Calculations on Eu₂FeB₄ [Ibam] with PBE+U yield an a-axis length of 8.124 Å, a lattice constant b of 11.37 Å and a c of 5.444 Å. Calculations on Co₃TeO₆ [P-1] with PBE+U yield a V/N of 11.5 Å³ per atom. In experiments on Co3TeO6 (C2/c), the volume is 11.28 Å³/atom (292 K, diffraction). With PBEsol, we obtain for Pb₂AlNbO₆ [P4/mmm] a V/N of 12.2 Å³ per atom. With LDA, we obtain for TiVO4 [P-421m] a computed energy band gap of 0.00 eV. Calculations on In₈Se₇S [Pm] with LDA yield a V/N of 27.8 Å³ per atom. Calculations on WTi₃O₈ [C2/m] with r2SCAN yield a V/N of 10.7 Å³ per atom. Calculations on BaSrHfTiO₆ [Cm] with r2SCAN (remark: doubtful) yield a hole effective mass (harmonic mean over directions) of 1.230 m0. With HSEsol, we obtain for MgZn₂S₃ [Cc] (remark: doubtful: it includes the strain energy of another functional's geometry) a total energy with respect to the Imm2-ordered phase of -0.299 meV per atom. Calculations on Hf₃AuZn₂ [P-3m1] (+3% uniaxial strain along [0001]) with PBEsol yield a mean strain normal to the load axis of -1.028 %. Calculations on Ag [R-3m] (+3% uniaxial strain along [1-100]) with PET-OMAD-S (machine-learned potential) yield a V/N of 16.8 Å³ per atom. When unstrained Ag (Fm-3m) is measured, the volume is 17.05 Å³/atom (293 K, diffraction). Calculations on HfGeO₄ [Pmmn] with PBEsol yield an E_form of -2.49 eV per atom. With LDA (VWN), we obtain for MgCdZnO3 [P3m1] (-3% biaxial strain in the (0001) plane) a CBM effective mass of 0.21 m0. Calculations on RhCo [R-3m] (+1.2% biaxial strain in the (11-20) plane) with LAK yield a magnetic moment per atom of 1.54 μB per atom. With PBE, we obtain for Pt₂GeSi [Pmc2₁] (remark: doubtful: it includes the strain energy of another functional's geometry) an E_form of -0.52 eV per atom. With PBE, we obtain for CsRbH₂ [P4/mmm] (remark: without LO-TO splitting) a highest phonon wavenumber at q = 0 (without LO–TO splitting) of 692 cm^-1. Calculations on Mg₃SnO [Pm-3m] with MACE-MPA-0 (machine-learned potential) yield a V/N of 16.3 Å³ per atom. Calculations on Ni₂GeSi [Pmn2₁] (+1% uniaxial strain along [010]) with PET-OMat-S (machine-learned potential) yield a V/N of 12.9 Å³ per atom. With PBEsol, we obtain for a 2D slab of MgGeI₄ (on the lattice of CdGeI4) a valence band maximum below the vacuum level of 5.87 eV. Calculations on monoclinic HfO₂ [P2₁/c] (+2.4% biaxial strain in the (001) plane) with MACE-MPA-0 (machine-learned potential) yield a V/N of 12.1 Å³ per atom. Experimentally, unstrained HfO2 (P21/c) has a volume of 11.53 Å³/atom (diffraction). With LDA, we obtain for MoReS2Se2 [P-6m2] a density of states within about 0.2 eV of the Fermi energy of 0.381 states/eV per atom. With r2SCAN, we obtain for cubic SrZrO₃ a computed lowest direct band-gap energy E_dir of 4.177 eV. Calculations on α-SnO [P4/nmm] (+2.4% biaxial strain in the (001) plane, other dimensions held) with LDA yield a computed energy band gap of 0.43 eV. In the lab, unstrained SnO (P4/nmm) shows a band gap of 0.7 eV. With PBE, we obtain for Ba₂PbSnO₆ [Fm-3m] (remark: without LO-TO splitting) a highest phonon wavenumber at q = 0 (without LO–TO splitting) of 659 cm^-1. With PBE, we obtain for B₈N₇P [Cm] a V/N of 6.6 Å³ per atom.